First-principles data

formula, symmetry, system, method, theoretical energy band gap [eV], experiment
RhLiRb2Br6, P-3m1, "ε_[11-20] = +1%, uniaxial", PBEsol, 1.38, -
ZrHf2Se2Te4, P3m1, -, rVV10, 0.00, -
InGa3Sb4, I-42m, -, PBEsol+D3, 0.00, "Ga0.75In0.25Sb (alloy, F-43m): band gap = 0.5 eV (polycrystal, 300 K, electrical and optical)"
SnIn2ZnN4, I-4, in the unit cell of ZnGa2SnN4, HISS, 2.20, -
MnCo2Al3, P4/mmm, -, PBEsol, 0.00, -
Sr2Sb2O2S3, C2/m, "(001) in-plane biaxial strain of +2.4%, no out-of-plane cell relaxation", HSE06, 1.64, "unstrained Sr2Sb2O2S3 (P21/c): band gap = 2.44 eV (powder, diffuse reflectance)"
Hg4Cd2SeS5, Cm, -, AM05, 0.25, -
YLuO3, Pnma, -, DD-PBE0, 6.73, -